First-principles data

DFT (PBE) gives TaTiC2 in R3m, rhombohedral (+1% biaxial strain in the (0001) plane) a lattice parameter a of 3.420 angstrom, a c-axis lattice parameter of 16.39 angstrom, a density of 7.588 g/cm3, an average nearest-neighbor distance ⟨d_NN⟩ of 2.066 angstrom, a shortest center-to-vertex distance in the Ti coordination polyhedron of 2.071 angstrom and a distance from Ti to its farthest first-shell neighbor of 2.087 angstrom.
PBE+U gives PbMnF5 in C2/c a lattice parameter a of 9.538 angstrom, a b lattice parameter of 6.728 angstrom, a c-axis lattice parameter of 8.351 angstrom and an angle β between the conventional lattice vectors a and c of 116.0 °.
DFT (PBE) predicts that GaMn2Ti2C3 in P6_3/mmc, hexagonal has a lattice parameter a of 2.986 angstrom and a c-axis lattice parameter of 22.22 angstrom.
DFT (PBEsol) gives rhombohedral double perovskite TaBiBa2O6 a lattice parameter a of 6.084 angstrom, a c-axis lattice parameter of 14.62 angstrom, a density of 8.082 g/cm3 and an average nearest-neighbor distance ⟨d_NN⟩ of 2.171 angstrom.
DFT (PBEsol) gives CuCo in P6_3/mmc, hexagonal a lattice parameter a of 2.455 angstrom, a c-axis lattice parameter of 8.310 angstrom, a density of 9.377 g/cm3 and an average nearest-neighbor distance ⟨d_NN⟩ of 2.455 angstrom.
DFT (PBEsol) predicts that Al4CuNiIr2 in Cmmm, orthorhombic (+2.4% uniaxial strain along [010]) has a lattice parameter a of 5.862 angstrom, a b lattice parameter of 12.09 angstrom, a c-axis lattice parameter of 2.932 angstrom, a density of 9.828 g/cm3, an average nearest-neighbor distance ⟨d_NN⟩ of 2.539 angstrom and a shortest center-to-vertex distance in the Al coordination polyhedron of 2.514 angstrom.
DFT (r2SCAN) gives Ti2ZrSr3O9 in P4/mmm, tetragonal a lattice parameter a of 4.011 angstrom, a c-axis lattice parameter of 11.94 angstrom, a density of 5.133 g/cm3, an average nearest-neighbor distance ⟨d_NN⟩ of 2.130 angstrom, a shortest center-to-vertex distance in the Ti coordination polyhedron of 1.917 angstrom and a distance from Ti to its farthest first-shell neighbor of 2.006 angstrom.
DFT (PBEsol) predicts that Ga2Rh3La in P6/mmm, hexagonal (+1% biaxial strain in the (0001) plane) has a lattice parameter a of 5.628 angstrom, a c-axis lattice parameter of 3.785 angstrom, a density of 9.388 g/cm3, an average nearest-neighbor distance ⟨d_NN⟩ of 2.620 angstrom, a shortest center-to-vertex distance in the Ga coordination polyhedron of 2.494 angstrom and a distance from Ga to its farthest first-shell neighbor of 2.494 angstrom.
DFT (PBEsol) gives Zr3Si3N8 in P-6 a lattice parameter a of 8.330 angstrom, a c-axis lattice parameter of 3.146 angstrom, a density of 4.128 g/cm3 and an average nearest-neighbor distance ⟨d_NN⟩ of 1.832 angstrom.
DFT (PBE) predicts that HfZrTi2Si4 in Pm has a lattice parameter a of 5.163 angstrom, a b lattice parameter of 3.718 angstrom, a c-axis lattice parameter of 6.783 angstrom, a density of 6.095 g/cm3, an average nearest-neighbor distance ⟨d_NN⟩ of 2.544 angstrom and an angle β between the conventional lattice vectors a and c of 91.07 °.
PBE+D3(BJ) predicts that Ga2SeS in P63mc (+2% uniaxial strain along [1-100]) has a lattice parameter a of 3.731 angstrom, a c-axis lattice parameter of 15.61 angstrom, a density of 4.474 g/cm3, an average nearest-neighbor distance ⟨d_NN⟩ of 2.411 angstrom, a shortest center-to-vertex distance in the Ga coordination polyhedron of 2.373 angstrom and a distance from Ga to its farthest first-shell neighbor of 2.464 angstrom.
DFT-LDA predicts that MnTiPb2O6 in P4/mmm, tetragonal has a lattice parameter a of 3.849 angstrom, a c-axis lattice parameter of 7.624 angstrom, a density of 9.017 g/cm3, an average nearest-neighbor distance ⟨d_NN⟩ of 2.051 angstrom, a shortest center-to-vertex distance in the O coordination polyhedron of 1.850 angstrom and a distance from O to its farthest first-shell neighbor of 1.962 angstrom.
DFT (PBE) gives MoWVSi6 in Fmm2, orthorhombic a lattice parameter a of 4.526 angstrom, a b lattice parameter of 7.853 angstrom, a c-axis lattice parameter of 13.56 angstrom, a density of 6.878 g/cm3, an average nearest-neighbor distance ⟨d_NN⟩ of 2.588 angstrom and a shortest center-to-vertex distance in the Mo coordination polyhedron of 2.607 angstrom.
DFT (PBEsol) gives Y2NP in R-3m, rhombohedral a lattice parameter a of 3.653 angstrom, a c-axis lattice parameter of 18.51 angstrom, a density of 5.189 g/cm3, an average nearest-neighbor distance ⟨d_NN⟩ of 2.559 angstrom, a shortest center-to-vertex distance in the Y coordination polyhedron of 2.500 angstrom and a distance from Y to its farthest first-shell neighbor of 2.736 angstrom.
DFT (PBEsol) predicts that GaAlPSb in Pmm2 has a lattice parameter a of 4.092 angstrom, a b lattice parameter of 4.097 angstrom, a c-axis lattice parameter of 5.807 angstrom, a density of 4.255 g/cm3 and an average nearest-neighbor distance ⟨d_NN⟩ of 2.463 angstrom.
PBE+D3(BJ) gives BiSbTe3 in P2_1/m, monoclinic (+0.5% biaxial strain in the (001) plane) a lattice parameter a of 7.521 angstrom, a b lattice parameter of 4.331 angstrom, a c-axis lattice parameter of 10.42 angstrom, a density of 7.178 g/cm3, an average nearest-neighbor distance ⟨d_NN⟩ of 3.025 angstrom and a shortest center-to-vertex distance in the Te coordination polyhedron of 2.943 angstrom.
DFT-LDA gives SnAgF6 in P-1, triclinic (+3% biaxial strain in the (001) plane) a lattice parameter a of 5.035 angstrom, a b lattice parameter of 5.161 angstrom, a c-axis lattice parameter of 5.502 angstrom, a density of 5.135 g/cm3, a shortest center-to-vertex distance in the Ag coordination polyhedron of 2.080 angstrom and a distance from Ag to its farthest first-shell neighbor of 2.087 angstrom. In experiments on SnAgF6 (P-1), a = 5.204, b = 5.253, c = 5.632 Å (powder, on the paper's own axes).
PBE+D3(BJ) predicts that Ga4Se3S in P3m1, trigonal has a lattice parameter a of 3.739 angstrom, a c-axis lattice parameter of 15.78 angstrom, a density of 4.762 g/cm3 and an average nearest-neighbor distance ⟨d_NN⟩ of 2.445 angstrom.
DFT (PBEsol) gives In4SeS3 in Pm a lattice parameter a of 4.405 angstrom, a b lattice parameter of 3.994 angstrom, a c-axis lattice parameter of 10.79 angstrom, a density of 5.550 g/cm3, an average nearest-neighbor distance ⟨d_NN⟩ of 2.542 angstrom and an angle β between the conventional lattice vectors a and c of 90.32 °.
r²SCAN+rVV10 gives Mo4SSeTe6 in P3m1, trigonal (-1.6% biaxial strain in the (0001) plane) a lattice parameter a of 3.411 angstrom, a c-axis lattice parameter of 27.89 angstrom, a density of 7.449 g/cm3, an average nearest-neighbor distance ⟨d_NN⟩ of 2.634 angstrom, a shortest center-to-vertex distance in the S coordination polyhedron of 2.446 angstrom and a distance from S to its farthest first-shell neighbor of 2.446 angstrom.
DFT (r2SCAN) predicts that Nb2CSi in Pmmn, orthorhombic has a lattice parameter a of 3.129 angstrom, a b lattice parameter of 4.806 angstrom, a c-axis lattice parameter of 7.574 angstrom, a density of 6.587 g/cm3, an average nearest-neighbor distance ⟨d_NN⟩ of 2.247 angstrom and a shortest center-to-vertex distance in the C coordination polyhedron of 2.122 angstrom.
PBE+U gives Co3Rh4LaO12 in Im-3, cubic a lattice parameter a of 7.521 angstrom.
DFT (PBE) predicts that Nb2AsP in Imm2, orthorhombic (+0.5% uniaxial strain along [100]) has a lattice parameter a of 3.402 angstrom, a b lattice parameter of 3.426 angstrom, a c-axis lattice parameter of 11.59 angstrom, a density of 7.172 g/cm3, an average nearest-neighbor distance ⟨d_NN⟩ of 2.569 angstrom and a shortest center-to-vertex distance in the As coordination polyhedron of 2.617 angstrom.
DFT (PBE) gives TiTaAlC in P-3m1 (P-3m1 order with 0% unlike pairs) a lattice parameter a of 3.079 angstrom, a c-axis lattice parameter of 13.86 angstrom, a density of 7.813 g/cm3 and an average nearest-neighbor distance ⟨d_NN⟩ of 2.329 angstrom.
DFT (PBE) gives NbVO4 in Cmmm, orthorhombic (+1% biaxial strain in the (100) plane) a lattice parameter a of 6.601 angstrom, a b lattice parameter of 6.799 angstrom, a c-axis lattice parameter of 3.031 angstrom, a density of 5.074 g/cm3, an average nearest-neighbor distance ⟨d_NN⟩ of 2.006 angstrom and a shortest center-to-vertex distance in the Nb coordination polyhedron of 2.003 angstrom.
DFT (PBEsol) gives alpha-FeBiO3 (+2.4% biaxial strain in the (0001) plane) a lattice parameter a of 5.677 angstrom, a c-axis lattice parameter of 13.40 angstrom, a density of 8.335 g/cm3, an average nearest-neighbor distance ⟨d_NN⟩ of 2.025 angstrom, a shortest center-to-vertex distance in the Fe coordination polyhedron of 1.954 angstrom and a distance from Fe to its farthest first-shell neighbor of 2.140 angstrom. Experiment gives unstrained FeBiO3 (R3c) a density of 8.37 g/cm³. Experiment gives unstrained FeBiO3 (R3c) a = 5.58, c = 13.857 Å (powder X-ray diffraction).
DFT (PBEsol) predicts that Ga3Ir in P4_2/mnm, tetragonal has a lattice parameter a of 6.509 angstrom, a c-axis lattice parameter of 6.609 angstrom, a density of 9.521 g/cm3 and an average nearest-neighbor distance ⟨d_NN⟩ of 2.451 angstrom. Measurements on Ga3Ir (P42/mnm) find a = 6.465, c = 6.568 Å (powder XRD).
r²SCAN+rVV10 predicts that ReWS4 in P-6m2, hexagonal (at 6 GPa) has a lattice parameter a of 3.125 angstrom, a c-axis lattice parameter of 11.66 angstrom, a density of 8.393 g/cm3, an average nearest-neighbor distance ⟨d_NN⟩ of 2.387 angstrom and a mean distance d_avg of the 3 nearest atoms from the S site of 2.387 angstrom.
DFT (PBEsol) gives CaCu5-type YCu5 in P6/mmm a lattice parameter a of 4.976 angstrom, a c-axis lattice parameter of 4.030 angstrom, a density of 7.815 g/cm3 and an average nearest-neighbor distance ⟨d_NN⟩ of 2.541 angstrom. Experimentally, YCu5 (P6/mmm) has a = 4.984, c = 4.117 Å (diffraction).
DFT (r2SCAN) predicts that YLa3O6 in Pm, monoclinic has a lattice parameter a of 6.046 angstrom, a b lattice parameter of 3.879 angstrom, a c-axis lattice parameter of 6.691 angstrom, a density of 6.366 g/cm3, an average nearest-neighbor distance ⟨d_NN⟩ of 2.346 angstrom and an angle β between the conventional lattice vectors a and c of 90.23 °.
DFT (PBEsol) gives Ti2CN in R-3m, rhombohedral (+3% biaxial strain in the (0001) plane) a lattice parameter a of 3.092 angstrom, a c-axis lattice parameter of 14.49 angstrom, a density of 5.053 g/cm3, an average nearest-neighbor distance ⟨d_NN⟩ of 2.154 angstrom, a shortest center-to-vertex distance in the Ti coordination polyhedron of 2.153 angstrom and a distance from Ti to its farthest first-shell neighbor of 2.158 angstrom.
DFT (PBE) gives defect chalcopyrite In2CdSe4 a lattice parameter a of 5.995 angstrom, a c-axis lattice parameter of 11.78 angstrom, a density of 5.164 g/cm3, an average nearest-neighbor distance ⟨d_NN⟩ of 2.644 angstrom, a shortest center-to-vertex distance in the In coordination polyhedron of 2.635 angstrom and a distance from In to its farthest first-shell neighbor of 2.638 angstrom. Experimentally, In2CdSe4 (I-4) has a = 5.81 Å (β, 300 K) and a density of 5.54 g/cm³ (β).